Ga2 Se1 Y2 (R-3m) by DFT-HSE06 (remark: doubtful: it includes the strain energy of another functional's geometry) → formation energy -1.32 eV/atom
In4 Sc5 Zr1 (P4/mmm) by DFT-r2SCAN → volume per atom 22.6 Å^3/atom
Ti5NbCo6 (Immm), (001) surface, 11.7 Å film by DFT-r2SCAN → surface energy γ 2.43 J/m²
Cu2SiTe4 (I-42m), neutral Si vacancy, 35-atom cell, from the pure elements by SevenNet-0 (machine-learned potential) → E_form 0.63 eV
Fe1 S2 Tl1 (C2/m) by DFT-PBEsol (remark: not the ground state; doubtful: the cells may be in different spin or electronic states, so their differences needn't come from the stated change) → DOS within ~0.4 eV of EF 0.625 states/eV per atom
MgTa2O6 (P42/mnm) by DFT-HSE06 → length of lattice vector a 4.723 Å, cell length c 9.185 Å [observed: a = 4.719, c = 9.2 Å (diffraction)]
Cd3 Hg1 S3 Se1 (Cm), Au_Hg, substituted fraction x = 1/4 by EV93 (remark: doubtful: the moment doesn't fit the electron count, so bands are partly filled on this k-mesh) → M_tot per cell 0.717 μB, maximum atom-resolved spin moment 0.179 μB
Au1 Ca1 Cu4 (F-43m), neutral N_i, 24 atoms/cell by DFT-r2SCAN → maximum atomic displacement in the host lattice 0.442 Å
Ba1 Rh2 Zn1 (R-3m), Ag_Rh, with 6.25% silver by HISS → DOS within ~0.4 eV of EF 0.283 states/eV per atom
ScPtGa (Pnma) by DFT-PBEsol → formation energy -1.09 eV/atom
Au2 Ir1 Zn5(1 0 0) slab (I4/mmm), thickness t = 8.0 Å by DFT-HSE06 → DOS within ~0.2 eV of EF 0.220 states/eV per atom
S2 Si1 (C2/c) by r²SCAN+D3(BJ) → bulk modulus 17 GPa
B3 Ni7 (P63mc), neutral V_Ni (site 3 of 3), 40 atoms/cell by DFT-PBEsol → DOS within ~0.4 eV of EF 0.590 states/eV per atom
Ag1 Cl7 Cs2(0 1 0) slab (I4/mmm), thickness t = 15.1 Å by HISS → conduction band minimum below the vacuum level 5.91 eV
AgPbAsS3 (P21/c), (001) surface, 10.8 Å film by PET-MAD-S 1.6 (machine-learned potential) → surface energy γ 0.25 J/m²
Al3 Co1 Cu1 Ni1(1 1 0) slab (P4mm), thickness t = 4.1 Å by DFT-PBEsol → magnetic moment 0.09 μB/atom